1. CoCr3Cl12 in C2/m: r2SCAN+U+rVV10 (remark: the magnetic order is undecided) largest atomic moment 2.74 μB, magnetisation 0.30 T, lead of parallel spins over the best other order 0.0 meV per magnetic atom
2. Sc2CoNi2Si in Amm2: DFT-r2SCAN largest atomic moment 1.17 μB, magnetisation 0.00 T, size of the spin polarisation at Fermi level 0.00 %, lead of parallel spins over the best other order -9 meV per magnetic atom
3. triclinic W$_6$Cu$_6$BiBa$_{11}$O$_{36}$ in P1, #1: r2SCAN+U largest atomic moment 0.73 μB, magnetisation 0.01 T, lead of parallel spins over the best other order -14 meV per magnetic atom
4. Sc2FeSi in F-43m: r2SCAN+rVV10 largest atomic moment 1.66 μB, magnetisation 0.00 T, lead of parallel spins over the best other order -26 meV per magnetic atom
5. trigonal Ga$_3$Ni$_2$Co in P$\bar{3}$m1, #164: DFT-r2SCAN largest atomic moment 1.26 μB, magnetisation 0.00 T, size of the spin polarisation at Fermi level 0.00 %, lead of parallel spins over the best other order -9 meV per magnetic atom
6. marcasite-type cobalt ditelluride: DFT-r2SCAN largest atomic moment 1.17 μB, magnetisation 0.17 T, size of the spin polarisation at Fermi level 100 %, lead of parallel spins over the best other order 86.5 meV per magnetic atom
7. hexagonal Ta$_3$Na$_2$N$_4$ in P6$_3$/mmc, #194: DFT-r2SCAN (remark: the magnetic order is undecided) largest atomic moment 0.12 μB, magnetisation 0.10 T, size of the spin polarisation at Fermi level 56 %
8. CsLa5Al2N2 in P4/mmm: DFT-r2SCAN (remark: the magnetic order is undecided) largest atomic moment 0.11 μB, magnetisation 0.02 T, size of the spin polarisation at Fermi level 4 %
9. V2GaN in P63/mmc: DFT-r2SCAN largest atomic moment 0.81 μB, magnetisation 0.00 T, size of the spin polarisation at Fermi level 0.00 %, lead of parallel spins over the best other order -10.4 meV per magnetic atom
10. monoclinic AlMn$_2$Si$_2$ in C2/m, #12: DFT-r2SCAN largest atomic moment 2.89 μB, magnetisation 0.00 T, size of the spin polarisation at Fermi level 0.00 %, lead of parallel spins over the best other order -72 meV per magnetic atom
11. rhombohedral Al$_3$FeZrSc in R3m, #160: DFT-r2SCAN largest atomic moment 2.60 μB, magnetisation 0.15 T, size of the spin polarisation at Fermi level 6 %, lead of parallel spins over the best other order 62 meV per magnetic atom
12. BaPt63 in Fm-3m: DFT-r2SCAN (remark: the magnetic order is undecided) largest atomic moment 0.27 μB, magnetisation 0.18 T, size of the spin polarisation at Fermi level 19 %, lead of parallel spins over the best other order 1 meV per magnetic atom
13. monoclinic Mo$_9$Ni$_5$O$_{32}$ in P2, #3: r2SCAN+U+rVV10 largest atomic moment 1.68 μB, magnetisation 0.00 T, lead of parallel spins over the best other order -5 meV per magnetic atom
14. monoclinic Ta$_3$GaAg$_3$KO$_{12}$ in P2$_1$/m, #11: DFT-PBEsol (remark: the magnetic order is undecided) largest atomic moment 0.35 μB, magnetisation 0.10 T, size of the spin polarisation at Fermi level 88 %, lead of parallel spins over the best other order 0.0 meV per magnetic atom
15. monoclinic Al$_2$GaFeMn$_2$ in C2/m, #12: DFT-r2SCAN largest atomic moment 3.29 μB, magnetisation 0.00 T, size of the spin polarisation at Fermi level 0.00 %, lead of parallel spins over the best other order -45 meV per magnetic atom
16. cubic perovskite URbO$_3$: DFT-r2SCAN largest atomic moment 0.94 μB, magnetisation 0.00 T, lead of parallel spins over the best other order -15 meV per magnetic atom [measured: ordered moment 0.2 μB (for U, low-temperature neutron powder diffraction)]
17. cubic Gd$_3$Sb$_5$O$_{12}$ in I$\bar{4}$3m, #217: DFT-r2SCAN (remark: the magnetic order is undecided) largest atomic moment 6.86 μB, magnetisation 0.25 T, lead of parallel spins over the best other order -1 meV per magnetic atom
18. Fe5Al3B2 in P4/mbm: DFT-r2SCAN largest atomic moment 1.86 μB, magnetisation 0.00 T, size of the spin polarisation at Fermi level 0.00 %
19. GdScO3 in Pnma: BEEF-vdW largest atomic moment 6.82 μB, magnetisation 0.00 T, lead of parallel spins over the best other order -2 meV per magnetic atom
20. triclinic Mo$_7$Ta$_{16}$CuO$_{48}$ in P1, #1: r2SCAN+U (remark: the magnetic order is undecided) largest atomic moment 1.80 μB, magnetisation 0.04 T, lead of parallel spins over the best other order -7 meV per magnetic atom
21. monoclinic MnAg$_2$Na$_4$Cl$_8$ in C2/m, #12: r2SCAN+rVV10 (remark: the magnetic order is undecided) largest atomic moment 4.46 μB, magnetisation 0.00 T, lead of parallel spins over the best other order 0.0 meV per magnetic atom
22. cubic CoRh$_2$Si in Fm$\bar{3}$m, #225: DFT-r2SCAN largest atomic moment 2.04 μB, magnetisation 0.66 T, size of the spin polarisation at Fermi level 18 %, lead of parallel spins over the best other order 99 meV per magnetic atom
23. monoclinic IrBa$_3$O$_6$ in P2$_1$/c, #14: DFT-r2SCAN largest atomic moment 1.19 μB, magnetisation 0.00 T, lead of parallel spins over the best other order -24.3 meV per magnetic atom
24. cubic Co$_4$NiAgS$_8$ in F$\bar{4}$3m, #216: DFT-r2SCAN largest atomic moment 1.03 μB, magnetisation 0.00 T, size of the spin polarisation at Fermi level 0.00 %, lead of parallel spins over the best other order -55 meV per magnetic atom